Simulation summary

formula; symmetry; system; functional; remark; result; experimental value
Mg3LuSc2N3O3; C2/m; -; HLE16; -; average electron effective mass 0.36 m0; -
Au3Ag8 (100) surface; No. 12; film 13.1 angstroms in thickness; HISS; -; computed VBM–CBM gap 0.00 eV; -
La2PbSnO6; No. 146; -; vdW-DF; doubtful; average electron effective mass 1.53 m0; -
Ti6Ni7Al16; Fm-3m; neutral Ni vacancy (site 2 of 2), 29-atom cell, from the pure elements; BLYP; doubtful: it includes the strain energy of another functional's geometry; energy of formation 2.19 eV; -
La3Pt2Si4; No. 12; point defect La(Pt)⁰, 27-site supercell; r2SCAN; -; "average outward breathing displacement of the defect's nearest neighbours 0.123 angstrom; maximum host-atom displacement Δr_max 0.358 angstrom"; -
LaWN2; No. 12; -; r2SCAN; -; B0 199 GPa; -
As3SbSe2Te4; No. 8; -; HSE06+D3; doubtful: the cell's symmetry or starting geometry may have kept it from a lower structure; "lattice parameter a 6.999 angstrom; cell parameter along the b axis 4.029 angstrom; cell parameter along the c axis 19.27 angstrom; average bond length from As to its 6 closest atoms 2.860 angstrom"; -
ordered ScP0.5As0.5 (11-20) surface; No. 166; film 9.4 angstroms in thickness; SCAN+rVV10; -; WF 4.37 eV; -
Al5N3O3; No. 25; point defect V(O)⁰ (2-fold site), 44-site supercell; HSE06; -; "average outward breathing displacement of the defect's nearest neighbours -0.155 angstrom; maximum host-atom displacement Δr_max 0.184 angstrom"; -
TaIrSi (110) surface; No. 62; film 4.9 angstroms in thickness; LDA; -; WF 4.70 eV; -
ordered Cd0.4Zn0.6S0.4Se0.6; No. 44; -; PBEsol; without LO-TO splitting; maximum zone-center phonon frequency (no LO-TO splitting) 297 1/cm; -
La2O; No. 123; -; HSE06; -; density of states N(E) averaged over approximately EF ± 0.4 eV 0.729 states/eV per atom; -
wurtzite cadmium(II) sulfide; No. 186; point defect Ti(Cd), 25% Ti doping; CAM-B3LYP; doubtful; "computed largest spacing between adjacent energy levels near the Fermi level 3.536 eV; computed E_gap (HOMO-LUMO) 3.536 eV"; undoped CdS (wurtzite, P63mc): band gap = 2.53 eV (300 K)
PbSe; P63/mmc; (10-10) surface, 14.6 Å film; LDA; -; ionisation energy 4.84 eV; -
In2Ga4PAs5; Cm; Al substituting for In (next to 2 As and 2 P), 1 in 6; SevenNet-l3i5 (machine-learned potential); -; energy of substitution -0.66 eV; -
Sn2PtSe6; No. 162; point defect Pt(Sn)⁰, 27-site supercell; HSE06; -; "computed largest spacing between adjacent energy levels near the Fermi level 1.433 eV; computed E_gap (HOMO-LUMO) 1.433 eV"; -
Ag4TeO4S; No. 198; point defect C(S), 1/4 substitution; r2SCAN+D3(BJ)-ATM; -; energy of substitution 4.23 eV; -
YAu; No. 11; -; HSE06; -; volume per atom 23.9 A^3/atom; YAu (Pm-3m): volume = 22.54 Å³/atom (diffraction)
Ti2GaC; No. 160; -; PBEsol; -; volume per atom 13.4 A^3/atom; -
CaZn2Si2; No. 139; point defect Al(Si), 1/10 substitution; r2SCAN; -; energy of substitution -0.01 eV; -
YSc2In2N5; No. 139; -; r2SCAN; -; volume per atom 12.7 A^3/atom; -
orthorhombic iridium monosilicide (010) surface; -; film 9.7 angstroms in thickness; r2SCAN; -; density of states N(E) averaged over approximately EF ± 0.2 eV 0.498 states/eV per atom; -
Mn5FeGeGa; Amm2; -; PBEsol; -; average bond length from Fe to its 12 closest atoms 2.523 angstrom; -
BaIrO2; No. 63; -; r2SCAN; -; volume per atom 17.2 A^3/atom; -